Calculated properties

compound	symmetry	system	functional	remark	result	experiment
Cd$_{3}$Ir$_{2}$	P$\bar{3}$m1, No. 164	-	PET-OMat-S (machine-learned potential)	-	energy of formation 0.23 eV/atom	-
SnMg$_{2}$GeAs$_{4}$	I$\bar{4}$, No. 82	-	GLLB-SC	-	computed band gap 1.50 eV	-
chalcopyrite AGS	I$\bar{4}$2d, No. 122	biaxial ε$_{∥}$ = -4.5%, (001) plane	GGA-PBEsol	-	computed band gap 0.97 eV	unstrained AgGaS2 (I-42d): band gap = 2.73 eV
Zn$_{3}$CdSSe$_{3}$	Cm, No. 8	-	GGA-PBEsol	doubtful	mean electronic relative permittivity 7.251; long-wavelength refractive index (mean over directions) 2.693	-
trirubidium arsenate	P6$_{3}$, No. 173	-	GGA-PBEsol	-	density 3.144 g/cm³; mean distance to the nearest neighbour 2.067 Å; lattice constant a 9.099 Å; lattice constant c 5.824 Å; mean distance from the Rb site to its 3 nearest neighbours 2.787 Å	-
Au3Cu	Pm-3m	+2.4% shear strain between [110] and [001]	WC	-	energy relative to the unstrained cell 1.074 meV/atom; shear stress 1.041 GPa	-
magnesium molybdate	Cmcm, No. 63	-	HSE	-	computed band gap 5.38 eV	MgMoO4 (C2/m): optical gap = 4.97 eV (the energy at which the edge's Urbach tails converge, from 100 to 500 K, by optical absorption, on a single crystal)
Al$_{2}$In$_{3}$PSb$_{4}$	R3m, No. 160	-	GGA-PBEsol	-	volume 30.4 Å³/atom	-
Mg$_{4}$S$_{2}$SeTe	Pm, No. 6	-	HISS	-	computed band gap 3.29 eV	-
TiSrSb	I4/mmm, No. 139	biaxial ε$_{∥}$ = +0.5%, (110) plane	r²SCAN	-	lowest optical phonon at the zone centre (negative if imaginary) 79.16 cm⁻¹	-
Al$_{2}$InPAs$_{2}$	I$\bar{4}$m2, No. 119	-	DFT-LDA	-	hole mass (harmonic mean over directions) 0.205 m_e; shear modulus (Hill average) 37.63 GPa; Young's modulus (Hill average) 96.76 GPa; elastic constant C11 134.6 GPa; elastic constant C12 34.76 GPa	-
magnesium zirconium trioxide	R$\bar{3}$c, No. 167	-	HSE	-	energy of formation -3.19 eV/atom	-
Ti3ZnN	Pm-3m	-	r²SCAN	-	volume 13.6 Å³/atom	-
TiPd5P	P4/mmm	-	HSE	-	lowest optical phonon at the zone centre (negative if imaginary) 95.31 cm⁻¹	-
Ir2PdGa3	P4/mmm	-	r²SCAN	-	density of states within about 0.2 eV of the Fermi level 0.229 states/eV per atom; Drude plasma energy (mean over directions) 5.894 eV; Drude plasma energy (in the basal plane) 5.523 eV; Drude plasma energy (along c) 6.575 eV; resistivity times mean free path, ρλ (mean over directions) 13.76 10⁻¹⁶ Ω m²; resistivity times mean free path, ρλ (in the basal plane) 15.25 10⁻¹⁶ Ω m²	-
VHf$_{3}$N$_{4}$	P$\bar{6}$m2, No. 187	-	HSE12s	-	computed band gap 0.00 eV	-
MgCd3SeTe3	R3m	-	PET-MAD-S 1.6 (machine-learned potential)	without LO-TO splitting	top optical phonon 273 cm-1	-
CdMg$_{3}$O$_{4}$	Pmmm, No. 47	uniaxial ε_[100] = +1.5%, ε$_{⊥}$ = 0	r2SCAN+D3(BJ)	without LO-TO splitting	top optical phonon 585 cm-1	-
HgPb$_{3}$STe$_{3}$	R3m, No. 160	-	PBE0	-	computed smallest direct gap 1.573 eV	-
MoSiGe	P3212	at 9 GPa	HSE	-	volume 13.4 Å³/atom	-
barium indium oxide	C2/m, No. 12	-	HSE06+BSE	-	refractive index at 589 nm with excitons 2.200	-
ZrHfN$_{2}$O	I4mm, No. 107	-	DD-r2SCANH	-	computed smallest direct gap 3.739 eV	-
Zn$_{4}$BeSeTe$_{4}$	Imm2, No. 44	-	r²SCAN	-	mean electron mass 0.16 m_e	-
SnPd$_{2}$Ca	P4/mmm, No. 123	-	r2SCAN+SOC	-	density of states within about 0.2 eV of the Fermi level 0.339 states/eV per atom; mean Fermi velocity 7.079 10⁵ m/s	-
MgHfIrIn	F-43m	-	PET-OMAD-S (machine-learned potential)	-	volume 17.5 Å³/atom	-
NaClF$_{6}$	R$\bar{3}$, No. 148	-	PBEsol+D3(BJ)	-	hole mass (harmonic mean over directions) 1.749 m_e; shear modulus (Hill average) 5.65 GPa; Young's modulus (Hill average) 15.61 GPa; elastic constant C11 23.15 GPa; elastic constant C12 16.98 GPa	-
RuNiCaGe$_{2}$	I$\bar{4}$m2, No. 119	-	r²SCAN	-	volume 17.1 Å³/atom	-
Al$_{5}$P$_{3}$As$_{2}$	R3m, No. 160	-	PET-MAD-S 1.6 (machine-learned potential)	-	shear modulus (Hill average) 44.23 GPa; Young's modulus (Hill average) 110.8 GPa; elastic constant C11 142.0 GPa; elastic constant C12 45.09 GPa; elastic constant C13 35.87 GPa; elastic constant C33 152.5 GPa	-
BaZrAu2Ga2	Amm2	-	SevenNet-l3i5 (machine-learned potential)	-	highest zone-centre vibration of the computed cell 176.1 cm⁻¹	-
IrAgS$_{2}$	P$\bar{3}$m1, No. 164	same cell size and shape as NaIrS$_{2}$	r2SCAN+D3(BJ)-ATM	doubtful	mean electronic relative permittivity 14.56; long-wavelength refractive index (mean over directions) 3.816	-
Al$_{2}$GaScN$_{4}$	Cm, No. 8	-	SevenNet-l3i5+D3(BJ) (machine-learned potential)	-	lowest optical phonon at the zone centre (negative if imaginary) 165.5 cm⁻¹	-
Ca$_{2}$AsPS$_{6}$	R3, No. 146	-	r2SCAN+D3(BJ)	-	energy of formation -1.17 eV/atom	-